Task: estimate the MACE-MPA-0 (machine-learned potential) result for WPd4Ag in Pmmm.
Answer: formation enthalpy -0.06 eV per atom

Q: What does PBEsol+SOC give for Lu₃ZrAs₄ in Cmmm, #65 (same cell size and shape as Y₃ZrAs₄)?
A: The near-Fermi-level density of states (DOS, window half-width ≈ 0.2 eV) is 0.257 states/eV per atom.

Q: What does PBEsol give for MoPd₄ in R3̄m, #166?
A: The V/N is 14.6 Å³/atom.

Task: estimate the PBEsol result for SnCd3SSe3 in I4mm.
Answer: V/N 22.4 Å³/atom

Task: estimate the HSE06 result for La₄SnPbO₁₀ in P2/m, #10 (+1.5% axial strain in the [010] direction).
Answer: m_e* 0.45 mₑ

Q: What does PET-OMat-S (machine-learned potential) give for Na2ScSbTe4 in P2/m?
A: The formation enthalpy is -0.83 eV per atom.

Task: estimate the PBEsol result for CdIn4P4S in R3m (-1% biaxial strain in the (0001) plane).
Answer: hole effective mass m_h* harmonically averaged over directions 0.145 mₑ, E_strain 2.212 meV/atom and average of the two in-plane principal stresses (tension taken as positive) -1.354 GPa

Task: estimate the optB88-vdW result for CdSn₄S₂Te₃ in I4/mmm, #139.
Answer: near-Fermi-level density of states (DOS, window half-width ≈ 0.2 eV) 0.260 states/eV per atom

Q: What does r²SCAN give for Co₃Si in Fm3̄m, #225 (same cell size and shape as Ru₃Si)?
A: The magnetization M is 1.31 μ_B/atom.

Q: What does r²SCAN give for Cu5Zn4In in P4/mmm (-0.8% uniaxial strain along [110])?
A: The lattice constant a is 3.004 angstrom, the c-axis lattice parameter is 14.66 angstrom, the D_calc is 8.712 g/cm³, the mean NN distance is 2.549 angstrom, the shortest In nearest-neighbour distance is 2.781 angstrom and the distance from In to its farthest first-shell neighbor is 3.170 angstrom.

Q: What does PET-OMat-S (machine-learned potential) give for K₂AuLiTe₂ in C2/m, #12?
A: The G_VRH is 5.75 GPa, the Hill Young's modulus E_H is 14.80 GPa, the Voigt-Reuss-Hill Poisson ratio ν_VRH is 0.287, the longitudinal sound velocity v_l (polycrystalline) is 2.237 km/s, the aggregate shear-wave velocity V_S is 1.222 km/s and the elastic Debye temperature θ_D is 120.1 K.

Task: estimate the r²SCAN result for Cs2CoSeSF in Cm (+2% uniaxial strain along [11-20], other dimensions held) (remark: doubtful).
Answer: m_e* 0.94 mₑ

Q: What does PBEsol give for AgHf₂N₃ in P3̄m1, #164 (same cell size and shape as NaHf₂N₃)?
A: The theoretical E_g (direct) is 1.946 eV.

Q: What does r²SCAN give for PbTa₅C₃Ge₃ in P3m1, #156?
A: The near-Fermi-level density of states (DOS, window half-width ≈ 0.4 eV) is 0.525 states/eV per atom.

Q: What does r²SCAN give for RbCdSbCl6 in P312 (+2.4% biaxial strain in the (0001) plane)?
A: The E_strain is 3.444 meV/atom and the average of the two in-plane principal stresses (tension taken as positive) is 0.738 GPa.

In experiments on unstrained AgInSe2 (chalcopyrite, I-42d), the band gap is 1.24 eV (300 K).
Task: estimate the GW (G0W0@HSE06) result for chalcopyrite silver indium diselenide in I4̄2d, #122 (+0.8% axial strain in the [001] direction).
Answer: theoretical E_g (direct) 0.989 eV and median photon energy of the optical transitions 5.151 eV

Task: estimate the HSE12s result for C2Sb2O6S2 in C2/c (at 6 GPa) (remark: doubtful).
Answer: hole effective mass m_h* harmonically averaged over directions 0.926 mₑ

Task: estimate the PBEsol result for LiAgScAlS₄ in I4̄, #82.
Answer: hole effective mass m_h* harmonically averaged over directions 1.895 mₑ, G_VRH 13.33 GPa, Hill Young's modulus E_H 36.90 GPa, elastic stiffness constant C11 64.28 GPa and elastic stiffness constant C12 49.40 GPa

Q: What does HSE06 give for Lu₂Pt₂O₇ in Fd3̄m, #227 ((111)-plane biaxial strain: -3.6%)?
A: The strong-absorption onset (α = 10 μm⁻¹) is 4.449 eV, the R(589 nm) is 17.86 %, the 589 nm refractive index is 2.464, the k at 589 nm is 0.000, the 193 nm refractive index is 2.210 and the k at 193 nm is 1.443.

Measurements on YAl (Cmcm) find a = 3.884, b = 11.522, c = 4.385 Å (on the paper's own axes) and a density of 3.921 g/cm³ (X-ray density).
Q: What does PBEsol give for YAl in Cmcm?
A: The lattice constant a is 3.717 angstrom, the b-axis lattice constant is 11.57 angstrom, the c-axis lattice parameter is 4.426 angstrom, the D_calc is 4.042 g/cm³ and the mean NN distance is 2.885 angstrom.

Q: What does HSE06 give for Ca₃SiN₃ in R3̄, #148 (same cell size and shape as Sr₃SiN₃)?
A: The theoretical energy gap is 1.25 eV.

Task: estimate the HSEsol+SOC result for Sc₄CdCu₂Zn in R3̄m, #166 ((0001)-plane biaxial strain: +1.5%).
Answer: near-Fermi-level density of states (DOS, window half-width ≈ 0.2 eV) 0.566 states/eV per atom, E_strain 4.934 meV/atom and average of the two in-plane principal stresses (tension taken as positive) 2.771 GPa

Task: estimate the AM05 result for Ca2NiN2 in I4/mmm (+2.4% shear strain between [001] and [110]).
Answer: highest spin magnetic moment among all atomic sites 0.935 μB

In the lab, SiC (alpha, wurtzite, P63mc) at ambient pressure shows an electron mass of 0.6 m_e (300 K).
Task: estimate the revTPSS result for 21R-SiC in R3m (at 8 GPa).
Answer: m_e* 0.48 mₑ